Computed values

| Compound | Space group | Functional | Remark | V/N [Å³ per atom] | measured |
|---|---|---|---|---|---|
| CuTiGe | Pnma | DFT (r2SCAN) | - | 14.4 | - |
| NaTeAsO5 | P-1 | DFT (r2SCAN) | - | 14.4 | - |
| MgTaOs2 | P4/mmm | PET-MAD-S 1.6 (machine-learned potential) | - | 15.5 | - |
| Ga2PBi | I-42d | DFT (r2SCAN) | - | 25.3 | - |
| ordered Mg2Al1.5Ga0.5S5 | Cm | r2SCAN+D3(BJ) | - | 19.6 | - |
| CsRbNp2Cu2S6 | Amm2 | DFT (PBEsol) | - | 24.3 | - |
| YPdCd | P-62m | PET-MAD-S 1.6 (machine-learned potential) | - | 21.6 | - |
| InGeTe2 | R-3m | DFT (r2SCAN) | - | 28.3 | - |
| Fe4PdPtB4 | P4/m | DFT (r2SCAN) | - | 9.9 | - |
| Sr4Li4CuAg3O8 | Pm | SevenNet-0 (machine-learned potential) | - | 15.5 | - |
| Cs4H2FBr | Pmmm | DFT (r2SCAN) | - | 36.2 | - |
| Ag5Al | Cmmm | SOGGA | - | 16.1 | - |
| W4S4TeSe3 | Cm | r2SCAN+D3(BJ) | - | 19.8 | - |
| Hf2ZrSe4Te2 | Cm | HSE06+D3 | - | 27.6 | - |
| Cu2CdSnS4 | Fmm2 | DFT (PBEsol) | doubtful: it relaxed to a cell whose proportions differ from the given one's by over 8% | 20.8 | - |
| L12 Fe3Pt | Pm-3m | MACE-MPA-0 (machine-learned potential) | - | 13.1 | volume 14.49 Å³/atom (diffraction) |